DFT results

- K6MnF8 (Fm-3m): r2SCAN+U volume 19.2 Å³/atom
- Mg3Pd3AgZn2 (P-62m): r2SCAN volume 15.7 Å³/atom
- Sr3Ag2Sn (Cmmm): r2SCAN volume 30.9 Å³/atom
- TiSbSe3 (Pnma): r2SCAN+rVV10 volume 24.5 Å³/atom
- Ag3UBr2Cl6 (C2/m): r2SCAN+U volume 28.8 Å³/atom
- Al2TiI2Br6 (C2/m): r2SCAN+U+rVV10 volume 33.9 Å³/atom
- Cr2RhIr (Pmmm): r2SCAN volume 13.6 Å³/atom
- La2Ni4GaSi (P-3m1): r2SCAN volume 17.9 Å³/atom
- ScNi2Ir (P4/mmm): r2SCAN volume 13.4 Å³/atom
- Sc2Pd6B (Fm-3m): r2SCAN volume 15.0 Å³/atom
- CrPt6Sb (P4/mmm): r2SCAN volume 15.7 Å³/atom
- C10H12N2O3S (P-1): r2SCAN+rVV10 volume 9.6 Å³/atom
- Na2LiPuCl6 (R3): r2SCAN+rVV10 volume 24.7 Å³/atom
- YSc14Zr (P4/mmm): r2SCAN volume 25.4 Å³/atom
- ZrPtZn (P-62m): r2SCAN volume 17.4 Å³/atom
- YbZr2H7 (I4mm): r2SCAN volume 8.9 Å³/atom
- pentacene (P2_1): r2SCAN+rVV10 volume 9.2 Å³/atom; vs experimental value: volume 9.54 Å³/atom (150 K, diffraction)
- Pd3PtBi2 (Immm): r2SCAN volume 19.2 Å³/atom
- BaLaMg2Ru (P4/mmm): r2SCAN volume 30.1 Å³/atom
- Mg3IrH5 (C2): r2SCAN volume 10.9 Å³/atom
- C12H12N10NiO4S2 (P-1): r2SCAN+rVV10 volume 10.8 Å³/atom; vs experimental value: volume 11.49 Å³/atom (293 K, diffraction)
- uranyl molybdate (P2_1/c): r2SCAN volume 16.6 Å³/atom; vs experimental value: volume 16.21 Å³/atom (diffraction)
- Cs3Mg2Br5Cl2 (I4/mmm): r2SCAN+rVV10 volume 32.6 Å³/atom
- SrFePdAs2 (I-4m2): r2SCAN volume 20.3 Å³/atom
- Rb3AgCo2Cl8 (P-3m1): r2SCAN+U+rVV10 volume 28.4 Å³/atom
- CrCo6Al5 (Cmmm): r2SCAN volume 11.4 Å³/atom
- GaSiTe (R-3m): r2SCAN+rVV10 volume 26.6 Å³/atom
- Cs3Rb2US6 (C2/m): r2SCAN+rVV10 volume 34.4 Å³/atom
- Sr2PdCu4Ge3 (P-4m2): r2SCAN volume 18.3 Å³/atom
- Ba2Fe5Ge4 (P-1): r2SCAN volume 20.6 Å³/atom
- C14H11Cl2NO (P-1): r2SCAN+rVV10 volume 10.3 Å³/atom
- V2WRu (P4/mmm): r2SCAN volume 13.9 Å³/atom